We ran EAM (force field) on Fe5CoPd4 (Cmmm, no. 65) and found that its bulk modulus is 168 GPa.
When NbFeAs (P-62m) is calculated with DFT-r2SCAN (remark: not the ground state; doubtful: it relaxed to a cell whose proportions differ from the given one's by over 8%), the bulk modulus is 186 GPa.
When Mg2TiAl (P4/mmm, no. 123) is calculated with MACE-MPA-0 (machine-learned potential), the bulk modulus is 65 GPa.
We ran DFT-PBEsol on Fe3Ir13 (Amm2, no. 38) and found that its bulk modulus is 319 GPa.
When Au2N2C2SO (Pm, no. 6) is calculated with r2SCAN+D3(BJ), the bulk modulus is 17 GPa.
When Ti3Fe2Pd (P4/mmm) is calculated with MACE-MPA-0 (machine-learned potential), the bulk modulus is 146 GPa.
When GaSCl (R3m, no. 160) is calculated with r2SCAN+D3(BJ), the bulk modulus is 30 GPa.
When calcium metaborate (CaB2O4) (I4/m, no. 87) is calculated with MACE-MPA-0 (machine-learned potential), the bulk modulus is 65 GPa.
When C14H4Br6N4 (P-1, no. 2) is calculated with r2SCAN+D3(BJ), the bulk modulus is 13 GPa.
When TiTa2W5 (Pm, no. 6) is calculated with EAM (force field), the bulk modulus is 238 GPa.
When TaCo2Al5 (I4/mmm, no. 139) is calculated with HISS+SOC, the bulk modulus is 169 GPa.
When ordered In0.2Al0.8P0.8Sb0.2 (Imm2, no. 44) (cell parameters taken from InAl4P4As) is calculated with SevenNet-l3i5 (machine-learned potential), the bulk modulus is 81 GPa.
When C6H11NS5 (P1, no. 1) is calculated with r2SCAN+D3(BJ), the bulk modulus is 11 GPa.
We ran DFT (LDA) on antiperovskite Fe3CuN and found that its bulk modulus is 269 GPa.
When NaAg3HfTe4 (P-43m, no. 215) is calculated with PET-MAD-S 1.6 (machine-learned potential), the bulk modulus is 29 GPa.
When RbRhS2 (R3m) (on the lattice of CsRhS2) is calculated with PET-OMAD-S (machine-learned potential), the bulk modulus is 53 GPa.
When GdNiO2 (P4/mmm) is calculated with MACE-MPA-0 (machine-learned potential), the bulk modulus is 160 GPa.
When BiPTe3 (R3m, no. 160) is calculated with PET-OMAD-S+D3(BJ) (machine-learned potential), the bulk modulus is 57 GPa.
We ran DFT-PBEsol on Sr3Hg2P4 (C2/m, no. 12) and found that its bulk modulus is 55 GPa.
When L12 SnNi3 (Pm-3m, no. 221) is calculated with DFT (LDA), the bulk modulus is 210 GPa.
When PbSi4O9 (C2) is calculated with DFT-PBEsol, the bulk modulus is 142 GPa.
When Cs4RbCuO2Se (P4/mmm) is calculated with SevenNet-l3i5 (machine-learned potential), the bulk modulus is 19 GPa.
We ran MACE-MPA-0 (machine-learned potential) on Mg2MnCdSeTe3 (Pm) (remark: not the ground state) and found that its bulk modulus is 37 GPa.
When manganese sulfide (MnS) (Fm-3m, no. 225) is calculated with DFT-r2SCAN (remark: not the ground state), the bulk modulus is 78 GPa. Measurements on MnS (Fm-3m) find a bulk modulus of 72 GPa (alabandite, powder, isothermal, static compression).
We ran rev-vdW-DF2 on ordered HfS0.5Se1.5 (P3m1, no. 156) and found that its bulk modulus is 36 GPa.
When K2Hg2STeSe (Cm) is calculated with MACE-MPA-0 (machine-learned potential), the bulk modulus is 14 GPa.
When ScGaSi2 (P-3m1, no. 164) is calculated with SevenNet-l3i5 (machine-learned potential), the bulk modulus is 83 GPa.
We ran DFT-PBEsol on AlB2-type CrB2 (P6/mmm) and found that its bulk modulus is 261 GPa. Experimentally, it has a bulk modulus of 228 GPa.
When Ni7Pt2 (P-62m, no. 189) is calculated with MACE-MPA-0 (machine-learned potential), the bulk modulus is 203 GPa.
When Ga2In4AsSb5 (Pmm2) is calculated with DFT-PBEsol, the bulk modulus is 47 GPa.
We ran Stillinger-Weber (force field) on Cd2HgS3 (Cc, no. 9) and found that its bulk modulus is 63 GPa.
When MnNi6Cu (P4/mmm, no. 123) is calculated with DFT-r2SCAN, the bulk modulus is 196 GPa.